| Formula | Symmetry | System | observed | Functional | Result |
|---|---|---|---|---|---|
| CrSBr | Pmmn, #59 | - | - | r2SCAN+rVV10 | lead of parallel spins with both orders on one structure 0.2 meV per magnetic atom; change of the lead of parallel spins for each 1% more volume -0.01 meV per magnetic atom; excess volume of parallel spins over the opposed order -0.02 %; size of the moments with parallel spins over that in the opposed order 1.00; size of the change in the lead of parallel spins for 1% more volume 0.01 meV per magnetic atom; size of the change of volume that would bring the two orders level 13.3 % |
| KRb2Cs2F5 | P4_2/m, #84 | - | - | r²SCAN | calculated band gap 6.1 eV |
| Co4YB4 | P4_2/nmc, #137 | without spin polarization | - | r²SCAN | shear modulus 105 GPa; Young's modulus 276 GPa |
| BeNiYbSi2 | I-4m2, #119 | - | - | r²SCAN | largest atomic moment 0.34 μB; magnetisation 0.00 T; size of the spin polarisation at Fermi level 0.0 %; lead of parallel spins over the best other order -2.7 meV per magnetic atom |
| FeGeN2 | Pna2_1, #33 | - | - | r²SCAN | largest atomic moment 3.09 μB; magnetisation 0.00 T; lead of parallel spins over the best other order -124 meV per magnetic atom |
| Sr2Co2O5 | Cc | - | SrCoO2.5 (Ima2): ordered moment 3.12 μB (for Co, give or take 0.13, the larger of two, on the octahedral site, at 10 K, by neutron diffraction, on a powder) | r²SCAN | largest atomic moment 2.69 μB; magnetisation 0.00 T; lead of parallel spins over the best other order -94 meV per magnetic atom |
| BeMgTe2 | Pna2_1, #33 | - | - | r2SCAN+rVV10 | density 4.36 g/cm³; energy above competing phases 37 meV/atom; cohesive energy 3.39 eV/atom |
| rutile WO2 | - | without spin polarization | WO2 (P21/c): formation enthalpy -570 kJ/mol (298 K) | GGA-PBE | formation energy -1.8 eV/atom |
| ZnSr2O2I2 | I4/mmm, #139 | - | - | r2SCAN+rVV10 | formation energy -2.2 eV/atom |
| Sc2Pr2BaO7 | P4_2/mnm, #136 | - | - | r²SCAN | formation energy -3.6 eV/atom |
| Eu2MoO4S2 | I-42m | - | - | r²SCAN | volume 20 Å³/atom |
| Ir3Rh3Sc2B | Fmm2, #42 | without spin polarization | - | r²SCAN | bulk modulus 241 GPa |
| Nb3TaLu4O16 | P2, #3 | - | - | HSE06 | calculated band gap 5.2 eV |
| Ni2BiBP2O10 | P2_1/m, #11 | - | Ni2BiBP2O10 (phase not stated): density 5.37 g/cm³ (single crystal, calculated from X-ray cell) | r2SCAN+U | density 5.39 g/cm³; energy above competing phases -7 meV/atom |
| GeNb3S6 | P6_3/mcm, #193 | - | GeNb3S6 (2H-NbS2 superstructure, hexagonal): density 4.64 g/cm³ (calculated from lattice parameters, X-ray) | GGA-PBE | density 4.50 g/cm³; energy above competing phases -46 meV/atom; cohesive energy 5.33 eV/atom; states at Fermi level 0.31 per eV per atom |
| dwornikite (NiSO4·H2O) | - | - | volume 9.49 Å³/atom (113 K, diffraction) | r2SCAN+U | volume 10 Å³/atom |